Calculated properties

According to HSEsol, the (010) surface of Mg5VO6 (C2/m) (13.4 Å film) (remark: doubtful: the k-mesh, or the interpolation on it, may be too coarse) has an E_vac − EF of 2.94 eV.

According to DFT-PBEsol, the (101) surface of tetragonal Mo₂Ti₃Zn (P4/mmm) (12.0 Å thick film) has an E_vac − EF of 3.52 eV.

At the DFT-PBEsol level, the (11-20) surface of Mn2IrN (P-6m2) (11.9 Å film) (remark: doubtful) shows an E_vac − EF of 4.50 eV.

According to DFT-PBEsol, the (112̄0) surface of hexagonal CaIn₂LaRh₄ (P6̄m2) (4.5 Å thick film) has an E_vac − EF of 3.56 eV.

According to HSEsol, the (010) surface of orthorhombic Ni₂P₃Ti₄ (Amm2) (16.1 Å thick film) (remark: doubtful: the smearing may have much effect on the result) has an E_vac − EF of 3.63 eV.

According to hybrid DFT (HSE06), the (112̄0) surface of rhombohedral BaRhZn₂ (R3m) (8.7 Å thick film) has an E_vac − EF of 2.95 eV.

At the vdW-DF-cx level, the (100) surface of HfTaN (P4/nmm) (4.9 Å film) shows an E_vac − EF of 2.90 eV.

At the DFT (LDA) level, the (001) surface of Y4CoPd (C2/c) (5.1 Å film) shows an E_vac − EF of 2.33 eV.

At the DFT-PBEsol level, the (100) surface of tetragonal EuGe₃Pt (I4mm) (4.4 Å thick film) shows an E_vac − EF of 4.33 eV.

At the DFT (r2SCAN) level, the (112̄0) surface of rhombohedral NSc₂Y (R3̄m) (8.1 Å thick film) shows an E_vac − EF of 3.11 eV.

At the DFT (r2SCAN) level, the (001) surface of cubic diyttrium carbide (Y₂C) (Fd3̄m) (7.7 Å thick film) shows an E_vac − EF of 2.77 eV. In experiments on Y2C (R-3m), the work function is 2.9 eV (polycrystal, photoelectron spectroscopy).

At the DFT-PBEsol level, the (110) surface of tetragonal ordered W₀.₆₂₅Mo₀.₃₇₅ (P4/mmm) (11.1 Å thick film) shows an E_vac − EF of 4.76 eV.

According to DFT (r2SCAN), the (110) surface of tetragonal Al₃Ni₂Pd (P4/mmm) (10.3 Å thick film) has an E_vac − EF of 4.85 eV.

At the hybrid DFT (HSE06) level, a sheet of GeSbTe3 (R3m) (2 layers) (remark: doubtful) shows an E_vac − EF of 5.02 eV.

At the HISS level, the (112̄0) surface of hexagonal AgGe₂La₂Pd (P6̄m2) (6.6 Å thick film) shows an E_vac − EF of 3.84 eV.

At the HISS level, a (100) film of WCo3 (about 8 Å thick ({0001} on the underlying hexagonal axes), with Ir for the outermost Co) (remark: doubtful) shows an E_vac − EF of 5.37 eV.

At the BLYP level, the (001) surface of LuNiAl2 (Cmcm) (6.8 Å film) shows an E_vac − EF of 3.35 eV.

According to hybrid DFT (HSE06), the (001) surface of Pd3PtGe2 (C2/c) (7.6 Å film) (remark: doubtful) has an E_vac − EF of 4.55 eV.

According to SOGGA, the (0001) surface of Ni6Zn8Ga (R-3) (9.7 Å film) has an E_vac − EF of 4.15 eV.

According to DFT (r2SCAN), the (112̄0) surface of hexagonal AsIrZr (P6̄m2) (8.7 Å thick film) has an E_vac − EF of 4.05 eV.

According to DFT (r2SCAN), the (100) surface of monoclinic Ag₂Pt (P2/m) (6.9 Å thick film) has an E_vac − EF of 4.76 eV.

According to DFT-PBEsol, the (0001) surface of hexagonal GaRhZn₂ (P6₃/mmc) (11.9 Å thick film) has an E_vac − EF of 4.28 eV.

At the r2SCAN+SOC level, the (010) surface of monoclinic GaLa₂Pt (P2₁/m) (8.6 Å thick film) shows an E_vac − EF of 3.09 eV.

According to HISS+SOC, the (110) surface of tetragonal AgCaLaMg (P4mm) (5.3 Å thick film) has an E_vac − EF of 2.99 eV.